formula & symmetry & system & lab value & theory & remark & result \\
\hline
NF3 & I-43m & - & - & HSE06 & - & calculated lowest direct bandgap 8.72 eV \\
Al4 N4 O1 Zn1 & R3m & - & - & r2SCAN & - & net spin moment 0.00 Bohr magnetons per atom \\
CaY$_3$Te$_4$ (calcium yttrium telluride) & Pm$\bar{3}$m & - & - & PBEsol & - & bulk modulus 62 GPa \\
As5 Bi3 Cd1 Ge3 O24 & P3 & - & - & HSE06 & - & E$_{form}$ -1.38 eV/atom \\
GaN (gallium nitride) & R3m & - & - & r2SCAN & - & largest principal value of the r2SCAN BTE lattice thermal conductivity tensor at 300 K 192.45 W/m-K \\
Co3P & P4/nmm & - & - & r2SCAN & - & bulk modulus 219 GPa \\
Tl$_3$TaTe$_4$ (thallium tantalum telluride) & I$\bar{4}$3m & - & - & r²SCAN+rVV10 & - & calculated Kane energy parameter of the lowest vertical band-to-band transition 0.00 eV \\
Br2 K4 O2 & I4/mmm & - & - & HSE06 & - & calculated lowest direct bandgap 3.38 eV \\
Co-Pt-Ga compound Co$_4$PtGa$_5$ & P4/m & (210) face & - & r2SCAN & - & specific surface energy 1.47 J m-2 \\
Na-Li-Sn compound NaLi$_2$Sn & Fm$\bar{3}$m & compare: mixture & - & RPBE & - & V$_{RPBE}$ 21.73 Å³ per atom; RPBE formation energy -0.270 eV/atom \\
NaCu$_7$Ti$_2$Se$_8$ (sodium copper titanium selenide) & P$\bar{4}$m2 & - & - & r2SCAN & - & mass per unit volume 5.27 g/cc; energy above the lowest-energy combination of other phases 5 meV per atom; cohesive energy (E$_{coh}$) 3.90 eV/atom \\
Al2 Mg1 P4 Si1 & Cm & - & - & r2SCAN & - & cell volume per atom 20.7 Å³ per atom \\
As3 S4 Si3 W2 & P$\bar{3}$ & - & - & r²SCAN+D4 & - & net spin moment 0.00 Bohr magnetons per atom \\
GaO (gallium monoxide) & P6$_3$/mmc & - & - & r²SCAN with independent particles and HSE06's gap & - & polarization anisotropy of the absorption onset 1.54 eV; ε$_∞$ (IPA) 4.67; theoretical maximum solar cell efficiency for a film 500 nm thick 10.5 %; optical absorption coefficient α at 589 nm 0.00 per μm \\
NiPd$_3$O$_4$ (nickel palladium oxide) & Pmna & - & - & r²SCAN+U & - & E$_{form}$ -0.76 eV/atom \\
V3P2S & P63/mmc & - & - & PBEsol & - & mass per unit volume 5.34 g/cc; energy above the lowest-energy combination of other phases 5 meV per atom; D(E$_F$) 0.54 per eV per atom \\
LuSc$_5$Au$_6$Sb$_8$ (lutetium scandium gold antimonide) & I$\bar{4}$ & temperature: 600, bands: hse06, carriers: holes, doping: 19 & - & AMSET without the carriers' screening of phonons (r²SCAN's bands fitted to HSE06's, with spin-orbit coupling) & - & μ$_h$ (AMSET, 600 K) 18 cm² V⁻¹ s⁻¹; AMSET-calculated p-type mobility at 600 K along the axis with the second-highest mobility 19 cm² V⁻¹ s⁻¹; POP share of the total hole scattering rate at 600 K (pure crystal) 82 %; polar optical phonon scattering rate of holes in the pure crystal at 600 K 48.7 per ps; μ$_p$ from AMSET at 600 K and 10¹⁹ holes/cm³ 16 cm² V⁻¹ s⁻¹; electrical conductivity σ computed with AMSET for 10¹⁹ cm⁻³ hole doping at 600 K 26 S/cm \\
NbSi & Cmcm & - & - & r2SCAN & - & net spin moment 0.00 Bohr magnetons per atom \\
TlSmW$_2$O$_8$ (thallium samarium tungsten oxide) & C2/c & - & - & HSE06 & 4f levels left out & calculated E$_{gap}$ 4.30 eV \\
CaZrSb & I4/mmm & - & - & r2SCAN & - & E$_{form}$ -0.87 eV/atom \\
Na8Cu4Ti3SnO16 & P-1 & - & - & HSE06, on the structure from r²SCAN+U & - & electronic dielectric constant 3.91 \\
Hg$_2$TaNbO$_6$ (mercury tantalum niobium oxide) & Ima2 & - & - & r2SCAN & - & cell volume per atom 15.2 Å³ per atom \\
MgZnTe2 & R3m & - & - & r²SCAN+rVV10 & - & E$_{form}$ -0.76 eV/atom \\
RaPtH$_3$ (radium platinum hydride) & C2/c & - & - & r²SCAN+rVV10 & - & E$_{form}$ -0.59 eV/atom \\
SiO$_2$ (silica) & Fdd2 & - & SiO2 (quartz, P3121): band gap = 9.0 eV (approximate) & HSE06 & - & calculated E$_{gap}$ 7.60 eV \\
GaAl$_3$N$_4$ (gallium aluminum nitride) & Cm & - & Al0.75Ga0.25N (alloy, wurtzite, P63mc): band gap = 5.25 eV (film, 300 K, deep-UV photoluminescence) & HSE06 & - & calculated E$_{gap}$ 4.89 eV \\
Cu$_4$Co$_3$RhO$_8$ (copper cobalt rhodium oxide) & R$\bar{3}$m & - & - & r²SCAN+U & - & bulk modulus 194 GPa \\
CsNaCaI$_4$ (cesium sodium calcium iodide) & Pnma & - & - & r2SCAN & - & energy above the lowest-energy combination of other phases 23 meV per atom \\
TlBaVO4 & P212121 & temperature: 300 & - & Boltzmann equation in PET-MAD, on a structure that the potential relaxed and DFT didn't & - & average phonon broadening relative to mode frequency at 300 K from the BTE with a machine-learning force field 11.62 % \\
AlSb & P63mc & - & - & DD-RSH-CAM with spin-orbit coupling & - & offset of the lowest direct gap above the band gap calculated with DD-RSH-CAM 0.14 eV \\
B1 yttrium nitride & - & - & - & AMSET (on HSE06's bands) & - & μ$_e$ in the photodiode 472.0 cm² V⁻¹ s⁻¹; μ$_h$ (photodiode) 144.9 cm² V⁻¹ s⁻¹ \\
Fe-Co-Ni compound FeCo$_2$Ni & P4/mmm & - & - & r2SCAN & - & net spin moment 1.77 Bohr magnetons per atom \\